First-principles data

## PbSnSeS (space group C2/m)
r²SCAN results
heat of formation: -0.54 eV per atom

## W2OF8 (space group C2/m), +2.4% biaxial strain in the (001) plane
r²SCAN results
calculated E_g^dir: 0.297 eV

## Pt2CdGa (space group P4/mmm)
r²SCAN results
ρ_calc: 14.99 g cm⁻³
mean NN distance: 2.699 Å
a-axis length: 2.917 Å
c-axis length: 7.452 Å
⟨d⟩ from the Cd site to its 12 NNs: 2.935 Å

## Cd2SiSeS3 (space group P1), on the lattice of Hg2SiSeS3
GGA-PBEsol results
remark: without LO-TO splitting
top zone-centre optical mode: 504 cm^-1

## Mg2Pt3Si (space group R-3m)
r²SCAN results
ρ_calc: 11.44 g cm⁻³
mean NN distance: 2.570 Å
a-axis length: 5.431 Å
c-axis length: 11.29 Å
⟨d⟩ from the Pt site to its 12 NNs: 2.805 Å

## Sc5YO9 (space group P3m1)
evGW0@r2SCAN results
calculated energy band gap: 5.68 eV

## Mg4SSe3 (space group Pm-3m), -0.8% uniaxial strain along [110]
DSH results
calculated E_g^dir: 3.056 eV

## W2IrCu (space group Fmmm)
r2SCAN+SOC results
volume: 14.4 Å³ per atom

## CdI2-type vanadium ditelluride, -4.5% biaxial strain in the (0001) plane
DFT-LDA results
total magnetic moment per atom: 0.09 μB per atom

## CaYCuSe3 (space group Cmcm)
HSE results
heat of formation: -1.72 eV per atom

## Ti3TaZn2 (space group P-3m1)
optPBE-vdW results
calculated energy band gap: 0.00 eV

## Cs3FI2 (space group P-3m1)
GGA-PBEsol results
C13: 10.81 GPa
C33: 22.86 GPa
C44: 10.13 GPa
Hill-averaged Poisson ratio: 0.363

## In3GaAsSb3 (space group Pm)
HSEsol results
volume: 30.9 Å³ per atom

## Heusler Co2MnGa, -0.8% uniaxial strain along [110]
HSE results
remark: doubtful; without LO-TO splitting
top zone-centre optical mode: 258 cm^-1
measured: Co2MnGa (Fm-3m): highest zone-centre phonon = 260 cm⁻¹ (film, room-temperature infrared reflectance and transmittance)

## NbW3 (space group Immm), at 8 GPa
BLYP results
lowest optical phonon frequency at Γ (imaginary shown as negative): 135.9 cm^-1

## Mg3HgSe4 (space group R-3m)
r²SCAN results
m_h* (harmonic average over directions): 0.513 m0

## AlPSe3 (space group C2/m)
MN15 results
calculated energy band gap: 3.22 eV

## In4As3P (space group Pm-3m)
PET-OMAD-S (machine-learned potential) results
volume: 22.1 Å³ per atom

## AgPtSb (space group F-43m)
GGA-PBEsol results
bulk modulus B_0: 120 GPa

## lead titanate (space group R3m)
r²SCAN results
remark: doubtful: two programs disagree under PBEsol; without LO-TO splitting
top zone-centre optical mode: 585 cm^-1
measured: PbTiO3 (tetragonal, P4mm): highest zone-centre phonon = 794 cm⁻¹ (single crystal, A1(LO3) mode, Raman)

## Al3InS6 (space group R3)
r²SCAN results
volume: 18.4 Å³ per atom

## sulfur (space group Cmme)
HSE06+D3 results
calculated energy band gap: 1.87 eV
measured: S (orthorhombic, Fddd): band gap = 2.6 eV

## Na3InI2Cl4 (space group P-1), +1% biaxial strain in the (001) plane
GGA-PBEsol results
lowest optical phonon frequency at Γ (imaginary shown as negative): 32.66 cm^-1

## Fe2AlSi2 (space group P-3m1)
HISS results
DOS within ~0.2 eV of E_F: 0.664 states/eV per atom